DFT results

According to HSE06 hybrid DFT, alpha-PbCl₂ (100) (7.7-Å-thick slab) has an ionization energy of 7.29 eV.
At the MS1 level, Al₂GaPSb₂ (100) [#44] (6.3-Å-thick slab) shows an ionization energy of 5.32 eV.
At the MS2 level, ordered Cd₀.₈Hg₀.₂S (010) [#44] (10.3-Å-thick slab) shows an ionization energy of 5.92 eV.
According to vdW-DF-C09, a sheet of ordered InSe₀.₂₅S₀.₇₅ (remark: doubtful) has an ionization energy of 6.36 eV.
According to DFT-LDA, a sheet of α-GeS (2-layer slab) has an ionization energy of 5.05 eV. In the lab, GeS (orthorhombic (GeS-type, Pnma)) shows an ionisation energy of 5.7 eV (photoemission).
According to DFT (PBEsol), ordered Ga₀.₆Al₀.₄P₀.₈Sb₀.₂ (010) [#44] (4.0-Å-thick slab) has an ionization energy of 4.69 eV.
According to DFT-LDA, the (001) surface of Pb2SO4F2 [C2/c] (4.1 Å film) has an ionization energy of 6.27 eV.
According to DFT (PBEsol), β-AlAgO₂ (100) (5.3-Å-thick slab) has an ionization energy of 5.61 eV.
According to HSE06 hybrid DFT, a sheet of ordered Mg₀.₅Zn₀.₅Sn₂O₃ (remark: doubtful) has an ionization energy of 5.59 eV.
According to DFT (PBEsol), the (100) surface plane of LiCl₂ (lithium chloride) [#2] (10.5-Å-thick slab) has an ionization energy of 7.04 eV.
According to HSE06+D3(BJ), a sheet of InSbSSe₂ [#156] (1L) (remark: doubtful) has an ionization energy of 5.65 eV.
At the HISS level, a sheet of Ge₂ZrF₈ [#12] (3-layer slab) shows an ionization energy of 8.27 eV.
According to r2SCAN+D3(BJ)-ATM, a sheet of GaInS₂Se [#36] (1L) has an ionization energy of 6.89 eV.
At the r2SCAN+rVV10 level, the (100) surface of Ba4PBiO [I4mm] (10.2 Å film) shows an ionization energy of 2.11 eV.
At the HISS level, ordered In₀.₂₅Al₀.₇₅As₀.₇₅Sb₀.₂₅ (010) [#8] (6.3-Å-thick slab) shows an ionization energy of 5.84 eV.
According to r2SCAN meta-GGA, the (110) surface plane of Ca₂W₂N₅ (calcium tungsten nitride) [#12] (14.0-Å-thick slab) has an ionization energy of 1.79 eV.
At the DFT (PBEsol) level, the (100) surface of Ga5As2Sb3 [I-4m2] (4.2 Å film) shows an ionization energy of 4.74 eV.
According to DFT-LDA, the (001) surface plane of PbO (lead oxide) [#19] (13.0-Å-thick slab) has an ionization energy of 4.93 eV.
According to DFT (PBEsol), the (110) surface plane of Cs₂ScAgF₆ (cesium scandium silver fluoride) [#225] (6.3-Å-thick slab) has an ionization energy of 6.32 eV.
According to EV93, ordered GaAs₀.₅Sb₀.₅ (110) [#31] (8.1-Å-thick slab) has an ionization energy of 4.39 eV.
At the WC level, ordered InAs₀.₂Sb₀.₈ (100) [#82] (15.2-Å-thick slab) shows an ionization energy of 4.24 eV.
At the vdW-DF2 level, K₄OBr₂ (100) [#139] (10.2-Å-thick slab) shows an ionization energy of 3.19 eV.
At the DFT-LDA level, a sheet of Po2Bi2S [R-3m] (2 layers) shows an ionization energy of 4.94 eV.
At the HSE06 hybrid DFT level, the (010) surface of SrCuBiS3 [P21/m] (7.9 Å film) shows an ionization energy of 5.02 eV.